ZnRh₂CaSr (Imm2) / HSE (remark: without LO-TO splitting) / highest Γ-point phonon frequency: 216 cm-1
KCaBr3 (Cmcm) / HSE (remark: without LO-TO splitting) / highest Γ-point phonon frequency: 213 cm-1
AlCo3Pt2 (P2/m) / GGA-PBEsol (remark: without LO-TO splitting) / highest Γ-point phonon frequency: 365 cm-1
SnCuF₆ (P-1), -4.5% [010] uniaxial strain, lateral dimensions fixed / GGA-PBEsol (remark: without LO-TO splitting) / highest Γ-point phonon frequency: 582 cm-1
hafnon (hafnium silicate), -1% [110] uniaxial strain / r²SCAN (remark: without LO-TO splitting) / highest Γ-point phonon frequency: 1029 cm-1 [experiment: unstrained HfSiO4 (I41/amd): highest zone-centre phonon 1018 cm⁻¹ (Raman spectroscopy)]
Na₃TeF (Pm-3m), ε_biax = -0.8% in the (001) plane / WC (remark: without LO-TO splitting) / highest Γ-point phonon frequency: 260 cm-1
Hf2OSe (P63/mmc) / SevenNet-0 (machine-learned potential) (remark: doubtful: it relaxed to a cell whose proportions differ from the given one's by over 8%; without LO-TO splitting) / highest Γ-point phonon frequency: 386 cm-1
RuYLa₂Ca (P4/mmm) / GGA-PBEsol (remark: without LO-TO splitting) / highest Γ-point phonon frequency: 179 cm-1
InAgLaAl (F-43m) / GGA-PBEsol (remark: without LO-TO splitting) / highest Γ-point phonon frequency: 157 cm-1
TiMnRhPb (F-43m) / r²SCAN (remark: without LO-TO splitting) / highest Γ-point phonon frequency: 226 cm-1
Zn₃V₂O₈ (zinc orthovanadate) (P-1), external pressure of 5 GPa / HSE (remark: without LO-TO splitting) / highest Γ-point phonon frequency: 952 cm-1
ZnPbS₂ (Pmn2₁) / GGA-PBEsol (remark: without LO-TO splitting) / highest Γ-point phonon frequency: 335 cm-1